Calculated properties

We ran rVV10 on Kr (space group Fm-3m) and found that its average volume per atom is 42 Å3/atom.

We ran optB88-vdW on ScAuAg (space group #123) and found that its average volume per atom is 19 Å3/atom.

We ran HSE06 hybrid DFT on Zn₃PdGa₂Al₃ (space group #189) and found that its average volume per atom is 16 Å3/atom.

We ran DFT (PBEsol) on Sr₈SnPbO₁₂ (space group #148) (+2% uniaxial strain along [11-20]) and found that its average volume per atom is 16 Å3/atom.

When WCu₇ (space group #139) is calculated with r2SCAN meta-GGA, the average volume per atom is 12 Å3/atom.

We ran r2SCAN meta-GGA on Sc₂TeS (space group #160) and found that its average volume per atom is 21 Å3/atom.

When Pt₂Al₃ (space group #194) is calculated with DFT-LDA, the average volume per atom is 17 Å3/atom.

When AlCuSSe (space group C2/m) is calculated with r2SCAN meta-GGA, the average volume per atom is 18 Å3/atom.

We ran MACE-MPA-0 (machine-learned potential) on Hf₄N₃ (space group #166) (+3% biaxial strain in the (0001) plane) and found that its average volume per atom is 14 Å3/atom.

Measurements on KAgC2N2 (P-31c) find a volume of 23.02 Å³/atom (diffraction). When KAgC₂N₂ (space group #166) is calculated with DFT (PBEsol), the average volume per atom is 23 Å3/atom.

We ran HSE06 hybrid DFT on Ba2PtNi3 (space group R-3m) (-2% uniaxial strain along [0001]) and found that its average volume per atom is 19 Å3/atom.

We ran r2SCAN meta-GGA on Co₄Pt₃Ni (space group #71) and found that its average volume per atom is 13 Å3/atom.

Measurements on unstrained Cu2ZnSnS4 (I-4) find a volume of 20.02 Å³/atom (293 K, diffraction). We ran HSE06 hybrid DFT on stannite-type CZTS (+1.5% uniaxial strain along [110]) and found that its average volume per atom is 20 Å3/atom.

When sodium ferrate(V) (Na₃FeO₄) (space group #139) is calculated with r2SCAN meta-GGA (remark: not the ground state), the average volume per atom is 13 Å3/atom.

When YTiNi (space group #62) is calculated with DFT (PBEsol), the average volume per atom is 18 Å3/atom.

We ran DFT (PBEsol) on LaZn₂GeO (space group #63) (remark: doubtful: it relaxed to a cell whose proportions differ from the given one's by over 8%) and found that its average volume per atom is 17 Å3/atom.